r²SCAN run on Pt3Rb2S4 (Fmmm) finished: atomic volume = 25.4 Å^3/atom [measured: volume = 25.59 Å³/atom (diffraction)]
r²SCAN run on zinc-blende MnSe (F-43m) finished: mass density = 4.46 g/cm³, decomposition energy (negative if stable) = -204 meV/atom, cohesive energy per atom = 3.82 eV per atom [measured: MnSe (Fm-3m): density = 5.55 g/cm³ (288 K); MnSe (α, Fm-3m): cohesive energy = 697.9 kJ/mol, or 3.617 eV per atom (0 K, mass spectrometry)]
r²SCAN run on TcMgEuH6 (F-43m) finished: atomic volume = 9.8 Å^3/atom
r2SCAN+rVV10 run on ZnKN (P4/nmm) finished: E_form = -0.02 eV per atom
r²SCAN run on Ni4Mn2La (P63/mmc) finished: E_form = -0.18 eV per atom
r2SCAN+rVV10 run on Rb9I7 (Immm) finished: atomic volume = 54.7 Å^3/atom
r²SCAN run on HfCdRbF7 (Cmcm) finished: mass density = 5.28 g/cm³, decomposition energy (negative if stable) = -4 meV/atom, cohesive energy per atom = 4.89 eV per atom
r²SCAN run on Ni3Y2Si5 (Ibam) finished: net magnetization = 0.00 μ_B/atom
r2SCAN+rVV10 run on AuHgBr3 (Cc) finished: bulk modulus B = 17 GPa
r2SCAN+rVV10 run on Pt2CsO3 (P-3m1) (remark: without LO-TO splitting) finished: highest optical phonon frequency at Γ = 573 cm⁻¹
GGA-PBEsol run on Zr2Ir6B (Fm-3m) finished: mass density = 17.26 g/cm³, density of states at the Fermi level = 0.37 per eV per atom
HSE run on CuYNa2Se3 (P63/mmc) finished: computed direct gap Eg^dir = 1.66 eV, mass density = 4.42 g/cm³, decomposition energy (negative if stable) = -1 meV/atom